First-principles data

At the SevenNet-l3i5 (machine-learned potential) level, LaLuF<sub>6</sub> [P2/m, No. 10] (with the lattice vectors of YLuF<sub>6</sub>) (remark: without LO-TO splitting) shows an ω<sub>max</sub>(Γ) of 519 cm⁻¹.
According to rev-vdW-DF2, C [R-3m, No. 166] (-3% biaxial strain in (0001), no Poisson relaxation) (remark: without LO-TO splitting) has an ω<sub>max</sub>(Γ) of 1745 cm⁻¹. Experiment gives unstrained C (diamond, Fd-3m) a highest zone-centre phonon of 1332.3 cm⁻¹ (triply degenerate, only first-order mode, Raman).
According to DFT (PBEsol), Mg4GeSiO8 [F-43m] (remark: without LO-TO splitting) has an ω<sub>max</sub>(Γ) of 779 cm⁻¹.
At the DFT (PBEsol) level, cubic ZnS (remark: without LO-TO splitting) shows an ω<sub>max</sub>(Γ) of 279 cm⁻¹. Experiment gives it a highest zone-centre phonon of 277 cm⁻¹ (Raman scattering at room temperature).
According to DFT (PBE), zinc blende FeN [F-43m, No. 216] (+1.5% biaxial strain in (001), no Poisson relaxation) (remark: without LO-TO splitting) has an ω<sub>max</sub>(Γ) of 604 cm⁻¹.
At the r2SCAN meta-GGA level, MgCdAl<sub>4</sub>O<sub>8</sub> [F-43m, No. 216] (remark: without LO-TO splitting) shows an ω<sub>max</sub>(Γ) of 844 cm⁻¹.
At the DFT-LDA level, RuSi2 [Fm-3m] (on the lattice of CoSi2) (remark: without LO-TO splitting) shows an ω<sub>max</sub>(Γ) of 405 cm⁻¹.
At the Stillinger-Weber (force field) level, Hg<sub>2</sub>SeTe [P3m1, No. 156] (remark: without LO-TO splitting) shows an ω<sub>max</sub>(Γ) of 206 cm⁻¹.
According to PET-OMat-S+D3(BJ) (machine-learned potential), an atomically thin sheet of Hf<sub>2</sub>TiS<sub>3</sub>Se<sub>3</sub> (biaxially strained in plane by +2%) (remark: without LO-TO splitting) has an ω<sub>max</sub>(Γ) of 311 cm⁻¹.
According to PET-OMat-S (machine-learned potential), CsRbSnBr6 [F-43m] (remark: without LO-TO splitting) has an ω<sub>max</sub>(Γ) of 197 cm⁻¹.
At the SevenNet-l3i5 (machine-learned potential) level, Na<sub>4</sub>SrCS [P-6m2, No. 187] (remark: without LO-TO splitting) shows an ω<sub>max</sub>(Γ) of 275 cm⁻¹.
At the DFT-LDA level, wurtzite AlN [P63mc] (+0.8% biaxial strain in the (10-10) plane) (remark: without LO-TO splitting) shows an ω<sub>max</sub>(Γ) of 726 cm⁻¹. In experiments on AlN (F-43m), the highest zone-centre phonon is 646 cm⁻¹ (film, infrared spectroscopic ellipsometry).
At the SevenNet-l3i5+D3(BJ) (machine-learned potential) level, KLiTa2O6 [R3] (remark: without LO-TO splitting) shows an ω<sub>max</sub>(Γ) of 926 cm⁻¹.
According to DFT-LDA, NiO [P4<sub>2</sub>/mmc, No. 131] (uniaxial strain ε = +2% along [100]) (remark: without LO-TO splitting) has an ω<sub>max</sub>(Γ) of 698 cm⁻¹. Experimentally, unstrained NiO (R-3m) has a highest zone-centre phonon of 398.6 cm⁻¹ (295 K, infrared reflectivity).
According to PET-OMAD-S+D3(BJ) (machine-learned potential), WMoSe<sub>4</sub> [Pmmn, No. 59] (remark: without LO-TO splitting) has an ω<sub>max</sub>(Γ) of 348 cm⁻¹.
At the PET-OMat-S (machine-learned potential) level, RuCu<sub>3</sub> [Fm-3m, No. 225] (remark: without LO-TO splitting) shows an ω<sub>max</sub>(Γ) of 218 cm⁻¹.
At the MACE-MPA-0 (machine-learned potential) level, Ag<sub>3</sub>SeS<sub>2</sub> [P4/mmm, No. 123] (remark: without LO-TO splitting) shows an ω<sub>max</sub>(Γ) of 182 cm⁻¹.
According to PBE+D3(BJ), InGaSSe [P-6m2] (-2% uniaxial strain along [0001]) (remark: without LO-TO splitting) has an ω<sub>max</sub>(Γ) of 317 cm⁻¹.
According to SevenNet-l3i5 (machine-learned potential), AuCo<sub>2</sub>Sn [P-6m2, No. 187] (remark: without LO-TO splitting) has an ω<sub>max</sub>(Γ) of 213 cm⁻¹.
At the RPBE level, AgBiF<sub>4</sub> [Cmmm, No. 65] (remark: without LO-TO splitting) shows an ω<sub>max</sub>(Γ) of 420 cm⁻¹.
At the GFN1-xTB (tight binding) level, HfTi<sub>6</sub>C<sub>7</sub> [R-3m, No. 166] (remark: without LO-TO splitting) shows an ω<sub>max</sub>(Γ) of 642 cm⁻¹.
At the PET-OMat-S (machine-learned potential) level, Nb2Ru3Co3 [P-4m2] (remark: without LO-TO splitting) shows an ω<sub>max</sub>(Γ) of 221 cm⁻¹.
At the PET-OMat-S (machine-learned potential) level, an atomically thin sheet of Sb<sub>2</sub>Te<sub>3</sub> (uniaxial strain of +1.6% parallel to the shortest primitive vector, no Poisson relaxation) (remark: without LO-TO splitting) shows an ω<sub>max</sub>(Γ) of 164 cm⁻¹.
According to PET-OMat-S+D3(BJ) (machine-learned potential), an atomically thin sheet of Hf<sub>3</sub>S<sub>5</sub>Te (remark: without LO-TO splitting) has an ω<sub>max</sub>(Γ) of 312 cm⁻¹.